DFT results

We ran DFT (PBEsol) on BaMgPtGe₂ (I-4m2, #119) and found that its density of states N(E) averaged over approximately EF ± 0.2 eV is 0.407 states/eV per atom, its polycrystalline shear modulus in the Voigt-Reuss-Hill approximation is 40.37 GPa, its VRH-averaged elastic modulus E is 101.8 GPa, its elastic modulus C11 is 123.0 GPa, its elastic modulus C12 is 38.38 GPa and its elastic modulus C13 is 51.84 GPa. We ran B1WC on PbMgSe2 (R3m) and found that its theoretical Eg^dir is 2.597 eV. We ran DFT (PBEsol) on HgHfCl₆ (R-3, #148) (remark: without LO-TO splitting) and found that its highest optical phonon frequency at Γ is 335 cm^-1. We ran HISS on ordered Fe₃Al₀.₅Ga₀.₅Ge₂ (Immm, #71) and found that its density of states N(E) averaged over approximately EF ± 0.4 eV is 0.306 states/eV per atom, its near-EF spin polarization is -1.40 % and its largest local spin magnetic moment μ_spin is 2.878 μ_B. When Sr₂SnO₂Se₂ (C2/m, #12) is calculated with DFT (r2SCAN), the average distance from Se to its 2 nearest neighbors is 2.781 Å. We ran optB88-vdW on NbMo₂Se₂Te₄ (P3m1, #156) and found that its theoretical bandgap energy is 0.00 eV. When FePtNi₂ (F222, #22) is calculated with TASK, the density of states N(E) averaged over approximately EF ± 0.4 eV is 0.744 states/eV per atom, the near-EF spin polarization is -65.08 % and the largest local spin magnetic moment μ_spin is 3.379 μ_B. When Ti₂InN (R3m, #160) is calculated with AM05 (remark: doubtful: it includes the strain energy of another functional's geometry), the E_f is -1.25 eV atom⁻¹. We ran hybrid DFT (HSE06) on Ga₅AlP₄Sb₂ (Pmm2, #25) and found that its volume is 23.0 Å³/atom. We ran DFT (PBEsol) on AgInSnTe₃Se (P1, #1) and found that its electron band mass is 0.06 m₀. When TiWS₃Se (P3m1, #156) is calculated with DFT (r2SCAN), the density of states N(E) averaged over approximately EF ± 0.2 eV is 0.353 states/eV per atom. When In₄BiSb₃S₄ (P1, #1) is calculated with r2SCAN+D3(BJ), the volume is 29.7 Å³/atom. We ran DFT (r2SCAN) on HfFeGa₅ (P4/mmm, #123) (remark: without LO-TO splitting) and found that its highest optical phonon frequency at Γ is 302 cm^-1. When Rb₅NaSOTe (P4mm, #99) is calculated with hybrid DFT (HSE06), the theoretical density is 2.721 g/cm³, the average nearest-neighbour interatomic distance is 2.833 Å, the unit cell dimension a is 5.853 Å, the c-axis lattice parameter is 11.15 Å, the average distance between each O atom and its closest neighbour is 2.146 Å and the average distance between each S atom and its closest neighbour is 2.569 Å. We ran MACE-MPA-0 (machine-learned potential) on TiRu2RhAl2 (Cmmm) and found that its volume is 13.9 Å³/atom. We ran GFN1-xTB (tight binding) on B2NP (P-4m2) (+2% biaxial strain in the (001) plane) and found that its energy relative to the unstrained structure is 10.14 meV atom⁻¹ and its mean in-plane stress (negative in compression) is 8.874 GPa. When A-type Y₂O₃ (P-3m1, #164) is calculated with DFT (PBEsol) (remark: without LO-TO splitting), the highest optical phonon frequency at Γ is 503 cm^-1. When Y2O3 (Ia-3) is measured, the highest zone-centre phonon is 592 cm⁻¹ (powder, Raman). When Ta2W2MoN5 (P3m1) (+0.8% uniaxial strain along [0001]) is calculated with DFT (r2SCAN), the volume is 10.4 Å³/atom. When LaMgGa₂Al (I-4m2, #119) is calculated with DFT (PBEsol), the elastic modulus C33 is 111.4 GPa, the elastic modulus C44 is 45.69 GPa, the ħω_p (directional average) is 4.158 eV, the bare in-plane plasma frequency ωp,ab is 3.769 eV, the free-carrier plasma energy in the c direction is 4.843 eV and the ρ0λ averaged over transport directions is 15.41 10⁻¹⁶ Ω m². We ran DFT (r2SCAN) on B₅N₃PAs (Imm2, #44) (at a pressure of 6 GPa) and found that its lowest optical phonon frequency at Γ (imaginary shown as negative) is 181.3 cm^-1, its average lattice thermal conductivity at 300 K is 96.50 W m⁻¹ K⁻¹ and its Tr(κL)/3 at 300 K with zero isotopic mass variance is 102.0 W m⁻¹ K⁻¹. We ran mBJ on ordered PtS₀.₅Se₀.₅ (P-4m2, #115) (ε_[110] = -2%, uniaxial) and found that its theoretical Eg^dir is 0.589 eV. When face-centered cubic Au (ε_[001] = +1.5%, uniaxial) is calculated with EAM (force field), the volume is 16.9 Å³/atom. In the lab, unstrained Au (Fm-3m) shows a volume of 16.96 Å³/atom (diffraction). We ran N12 on ordered GaP₀.₆Sb₀.₄ (R3m, #160) (remark: without LO-TO splitting) and found that its highest optical phonon frequency at Γ is 362 cm^-1. When RbKPdBr₂Cl₂ (P2/m, #10) is calculated with PET-MAD-S 1.6 (machine-learned potential), the shear sound speed (polycrystalline) is 1.512 km/s and the elastic Debye temperature θD is 156.2 K.